Calculated properties

monoclinic La3Te2S2 (C2/m) by MACE-MPA-0 (machine-learned potential) -> cell volume per atom 33.3 Å^3/atom
cubic LaB6 (Pm-3m) by DFT (PBEsol) -> cell volume per atom 10.1 Å^3/atom [experiment: volume 10.26 Å³/atom (diffraction)]
cubic Ti2Ru6C (Fm-3m) by DFT (r2SCAN) -> cell volume per atom 13.3 Å^3/atom
monoclinic Sb3Al5PAs7 (Pm) by DFT (r2SCAN) -> cell volume per atom 25.2 Å^3/atom
rhombohedral HfV3C3Si (R3m) by hybrid DFT (HSE06) -> cell volume per atom 11.0 Å^3/atom
Heusler TiCo2Al (Fm-3m), +3% uniaxial strain along [001] by DFT-LDA (remark: doubtful) -> cell volume per atom 11.5 Å^3/atom
HfW4Si3C8 (P3m1) by DFT (PBEsol) -> cell volume per atom 12.1 Å^3/atom
Hf6Sn2As (P-62m) by HSEsol -> cell volume per atom 20.5 Å^3/atom
rhombohedral Ta2GaSe2 (R-3m), +1.5% biaxial strain in the (0001) plane by rev-vdW-DF2 -> cell volume per atom 19.9 Å^3/atom
CdZn4O5 (Immm), +1.5% uniaxial strain along [010] by SevenNet-l3i5 (machine-learned potential) -> cell volume per atom 11.0 Å^3/atom
tetragonal CoNi2Ge (P4/mmm) by PET-OMat-S (machine-learned potential) -> cell volume per atom 11.3 Å^3/atom
trigonal Ni2Au3CuSn6 (P-31c), at 8 GPa by DFT (r2SCAN) -> cell volume per atom 18.6 Å^3/atom
cubic TiFeNiZn (F-43m) by mBEEF -> cell volume per atom 12.0 Å^3/atom
orthorhombic C6H2Br2N2O (P212121), at 4 GPa by r²SCAN+D3(BJ) -> cell volume per atom 11.7 Å^3/atom [experiment: C6H2Br2N2O (P212121) at ambient pressure: volume 13.87 Å³/atom (200 K, diffraction)]
tetragonal Nb2FeNi9 (P4/mmm) by hybrid DFT (HSE06) (remark: doubtful) -> cell volume per atom 11.7 Å^3/atom
tetragonal ordered CdS0.4Se0.6 (I4/mmm), -1.2% uniaxial strain along [001] by PET-OMat-S (machine-learned potential) -> cell volume per atom 22.5 Å^3/atom
rhombohedral Mg2CdSn2S5 (R3m) by DFT (r2SCAN) -> cell volume per atom 20.9 Å^3/atom
C4H2N4S4 (C2/c), at 1.5 GPa by PET-OMat-S+D3(BJ) (machine-learned potential) -> cell volume per atom 13.1 Å^3/atom [experiment: C4H2N4S4 (C2/c) at ambient pressure: volume 15.05 Å³/atom (291 K, diffraction)]
AuAg (P21/m) by HISS -> cell volume per atom 17.6 Å^3/atom
TlSe-type InGaSe2 (I4/mcm), +3.6% biaxial strain in the (001) plane by hybrid DFT (HSE06) -> cell volume per atom 27.9 Å^3/atom
Sr2Bi2Se7 (Imma) by SevenNet-0 (machine-learned potential) -> cell volume per atom 31.6 Å^3/atom
trigonal SnPt2SSe5 (P3m1), -2.4% biaxial strain in the (0001) plane by HSE06+D3 -> cell volume per atom 22.1 Å^3/atom
hexagonal YTi3N4 (P63/mmc) by HSE12s -> cell volume per atom 10.2 Å^3/atom
In3Al2N2Sb3 (R3m) by DFT (r2SCAN) -> cell volume per atom 24.3 Å^3/atom
CsAgGeF6 (P312) by PET-MAD-S 1.6 (machine-learned potential) -> cell volume per atom 20.0 Å^3/atom
orthorhombic La3RuGa (Fmmm) by DFT (PBEsol) -> cell volume per atom 25.3 Å^3/atom
SnH7N3O3 (P21/c) by HSE06+D3 -> cell volume per atom 11.1 Å^3/atom
monoclinic C6HBr2N3O6 (C2) by r²SCAN+rVV10 -> cell volume per atom 13.6 Å^3/atom [experiment: volume 14.61 Å³/atom (296 K, diffraction)]
orthorhombic Mn3Al2B2 (Cmmm), no spin by DFT (PBEsol) -> cell volume per atom 9.7 Å^3/atom
orthorhombic Ti2V2CN3 (Cmmm), +1.2% uniaxial strain along [001] by DFT (r2SCAN) -> cell volume per atom 9.3 Å^3/atom
tetragonal CrIr2Ni (I-4m2) by SevenNet-l3i5 (machine-learned potential) -> cell volume per atom 13.0 Å^3/atom
monoclinic Hf2Ti4NiSb (Pm) by DFT (r2SCAN) -> cell volume per atom 17.6 Å^3/atom